First-principles data

Compound  Space group  Case  Theory  Remark  Result  observed
ordered BeS0.5Se0.5  I-42d, tetragonal  -  PET-OMAD-S+D3(BJ) (machine-learned potential)  without LO-TO splitting  top zone-centre optical mode 644 1/cm  -
orthorhombic YInO3  -  (010)-plane biaxial strain: -0.8%  r²SCAN  -  longest In bond length in the first coordination shell 2.229 Å; strain component in the direction normal to (010) 1.140 %  -
RbNa2AgO2  Pnnm  -  vdW-DF3-opt2  -  computed electronic band gap 1.77 eV  -
ScGe  Cmcm  +0.8% biaxial strain in the (001) plane  r²SCAN  -  lowest q = 0 optical phonon frequency ν_opt (minus sign if imaginary) 112.8 1/cm  -
Sc2S  P4/nmm, tetragonal  (100)-plane biaxial strain: +1.5%  r2SCAN+D3(BJ)  -  DOS near E_F (about ±0.2 eV) 0.705 states/eV per atom; energy difference ΔE with respect to the unstrained lattice 3.713 meV atom⁻¹; mean in-plane stress σ_∥ (positive = tensile) 1.935 GPa  -
Pb3ZnSeTe3  Cm, monoclinic  lattice parameters set to Cd3ZnSeTe3 values  HSEsol  -  computed electronic band gap 0.72 eV  -
CdAg  I41/amd  on the lattice of AuAg  HSE12s  -  computed electronic band gap 0.00 eV  unstrained CdAg (Pm-3m): band gap = 0 eV (metallic, no gap)
ordered Mg0.5Cd0.5PtIn  P-4m2, tetragonal  (001)-plane biaxial strain: -2%  HSE06  -  computed electronic band gap 0.00 eV  -
CaGeN  P4/nmm  -  PBEsol  -  computed electronic band gap 0.00 eV  -
VNi2Si3  P-4m2  -  vdW-DF3-opt2  -  V/N 13.4 Å³ per atom  -
BiSBr  P21/m, monoclinic  -  r2SCAN+D3(BJ)  -  lowest q = 0 optical phonon frequency ν_opt (minus sign if imaginary) 39.06 1/cm  -
CaPtAsN  P4/nmm, tetragonal  -  HSE06  -  formation energy per atom -0.59 eV per atom  -
Co2NiGe3  C2/m, monoclinic  -  PBEsol  -  θ_D from elastic constants 318.2 K  -
CuCl3  C2/m, monoclinic  -2.4% strain applied along the [001] axis  PBEsol+D3(BJ)  -  magnetic moment per atom 0.00 μ_B/atom  -
Mn2VAl3  P4/mmm, tetragonal  -  PBEsol  -  formation energy per atom -0.22 eV per atom  -
wurtzite Si0.5Ge0.5  -  at 1 GPa  rSCAN  -  V/N 21.2 Å³ per atom  -
TiAgCu4  F-43m, cubic  -  vdW-DF  -  V/N 14.3 Å³ per atom  -
ordered K0.5Na0.5NbO3  Pm, monoclinic  -  r²SCAN  -  cell length a 4.051 Å; unit cell dimension b 3.941 Å; cell parameter along the c axis 7.974 Å; ρ_calc 4.486 g cm⁻³; mean nearest-neighbour distance 2.038 Å; lattice parameter β (conventional cell) 90.41 °  K0.5Na0.5NbO3 (alloy, monoclinic perovskite): density = 4.54 g/cm³ (ceramic, X-ray density, X-ray diffraction)
ordered Ba0.5Sr1.5CoPdN  Fmmm, orthorhombic  -  r²SCAN  -  formation energy per atom -0.48 eV per atom  -
Mo6GaGe  Pm-3, cubic  -  TM  -  V/N 15.0 Å³ per atom  -
RbScSe2  R-3m, rhombohedral  -  PBEsol  -  incompressibility 43 GPa  -
PtPbBiO6  P312, trigonal  -  r²SCAN  -  V/N 14.0 Å³ per atom  -
MgHg3RhNi  C2/m, monoclinic  at 4 GPa  HSE06  without LO-TO splitting  top zone-centre optical mode 321 1/cm  -
BaLi2HfSe3S  Cm  -  r²SCAN  -  harmonic mean of the directional hole effective masses 0.847 mₑ; Voigt–Reuss–Hill shear modulus 14.32 GPa; modulus of elasticity (Hill average) 37.72 GPa; VRH Poisson's ratio 0.317; longitudinal sound velocity v_l (polycrystalline) 3.380 km/s  -
ordered Sn0.5Si0.5O2  Cmmm, orthorhombic  (001)-plane biaxial strain: -3%  rigid-ion Morse (force field)  -  V/N 9.7 Å³ per atom  -
HfSe2  Pbca, orthorhombic  -  optB88-vdW  -  computed lowest direct band-gap energy E_dir 0.895 eV  HfSe2 (1T, P-3m1): smallest direct gap = 2.02 eV (reflectivity)
InBY4Sb6  Cm  -  MACE-MPA-0 (machine-learned potential)  -  incompressibility 42 GPa  -
Hf2SiN  P63/mmc, hexagonal  -  BEEF-vdW  -  DOS near E_F (about ±0.2 eV) 0.346 states/eV per atom  -
Rb2MgCl2Br2  I4/mmm, tetragonal  -  HISS  -  θ_D from elastic constants 186.8 K  -
ordered In0.4Al0.6As  I-4m2, tetragonal  at 1 GPa  HSE06  without LO-TO splitting  top zone-centre optical mode 383 1/cm  -
TiPtS2Se2  P-3m1  -  LDA  -  incompressibility 62 GPa  -
Y2RuSi  Amm2, orthorhombic  -  PBEsol  -  incompressibility 91 GPa  -